Computed values

In2GaP3 (I-4m2) by SCAN -> computed smallest direct gap 1.155 eV
MgCdSn2Se4 (Cmmm), uniaxially strained by -0.8% along [001] by PBE+D3(BJ) -> density of states within about 0.2 eV of the Fermi level 0.146 states/eV per atom
hcp Ru (P63/mmc), +1.5% biaxial strain in the (0001) plane by r²SCAN (remark: without LO-TO splitting) -> highest zone-center phonon 264 cm-1
TaVO5 (Pnma), -3.6% biaxial strain in the (001) plane, other dimensions held by r²SCAN -> electron effective mass 0.70 m_e
Ba2ZrSnO6 (P4/mmm) by GGA-PBEsol -> lattice constant a 5.854 Å, lattice constant c 4.170 Å, density 6.746 g/cm³, mean distance to the nearest neighbour 2.241 Å, shortest distance from Zr to its first shell of neighbours 2.078 Å, longest distance from Zr to its first shell of neighbours 2.085 Å
GeSiS2Se2 (C2), [001] axis strained by +1%, remaining dimensions unchanged by HSE06@PBE -> computed smallest direct gap 2.689 eV
ordered In0.5Ga0.5N (P3m1), uniaxially strained by -3% along [11-20] by PBE0@PBE -> computed band gap 1.9 eV [experiment: In0.5Ga0.5N (alloy, wurtzite, P63mc): band gap 1.75 eV (film, 295 K, optical absorption)]
Sc3B5N8 (P3m1) by r²SCAN (remark: doubtful: it includes the strain energy of another functional's geometry) -> formation energy -0.5 eV/atom
rubidium lead bromide (Pm-3m), under 2 GPa by PW91 -> bulk modulus 28 GPa
KAs4O6I (P6/mmm) by GGA-PBEsol -> elastic constant C33 27.44 GPa, elastic constant C44 2.22 GPa, Poisson's ratio (Hill average) 0.314
Mg2SnGeO6 (R3) by GGA-PBEsol -> computed band gap 2.9 eV
MnVAsSb (P3m1) by r²SCAN -> magnetic moment 1.1 μB/atom
CaHgOS (P63mc), -1.6% biaxial strain parallel to (0001) by LDA -> volume 19 Å³/atom
tungsten disulfide (P63/mmc), -2.4% biaxial strain parallel to (0001) by PET-MAD-S 1.6+D3(BJ) (machine-learned potential) -> volume 17 Å³/atom [experiment: unstrained WS2 (P63/mmc): volume 17.68 Å³/atom (diffraction)]
TaNbN2 (Imm2) by LDA -> formation energy -1.5 eV/atom
ordered Ge0.1Si0.9 (I-4) by GGA-PBE -> volume 21 Å³/atom